{"formula": "orthorhombic Cd3SSe2", "sg": "Cmc21", "xc": "Stillinger-Weber (force field)", "volume [Å³/atom]": 26.7}
{"formula": "Mn2NbVO7", "sg": "Cm", "xc": "MACE-MPA-0 (machine-learned potential)", "volume [Å³/atom]": 14.2}
{"formula": "cubic Zr4NiPd3Sn4", "sg": "P-43m", "xc": "r2SCAN", "volume [Å³/atom]": 20.8}
{"formula": "GaAlNP", "sg": "P3m1", "xc": "PBEsol", "volume [Å³/atom]": 15.4}
{"formula": "monoclinic Ta2WS6", "sg": "Cm", "xc": "PBE+D3(BJ)", "volume [Å³/atom]": 18.1}
{"formula": "tetragonal TiCu2Al", "sg": "P4mm", "xc": "r2SCAN", "volume [Å³/atom]": 13.6, "measured": "TiCu2Al (Fm-3m): volume = 13.66 Å³/atom (diffraction)"}
{"formula": "orthorhombic CrVP2", "sg": "Imm2", "xc": "PBE", "volume [Å³/atom]": 12.8}
{"formula": "monoclinic ordered Ga1.5Al0.5O3", "sg": "Cm", "xc": "r2SCAN", "volume [Å³/atom]": 10.2}
{"formula": "Sr4H4BrCl3", "sg": "I4mm", "xc": "PET-OMat-S (machine-learned potential)", "volume [Å³/atom]": 20.6}
{"formula": "cubic ordered PbTe0.25S0.75", "sg": "Pm-3m", "xc": "LDA", "volume [Å³/atom]": 27.0}
{"formula": "trigonal ordered AlP0.5As0.5", "sg": "P3m1", "xc": "PBE", "volume [Å³/atom]": 22.2}
{"formula": "InN", "xc": "PET-MAD-S 1.6 (machine-learned potential)", "volume [Å³/atom]": 15.5, "measured": "volume = 15.39 Å³/atom (diffraction)"}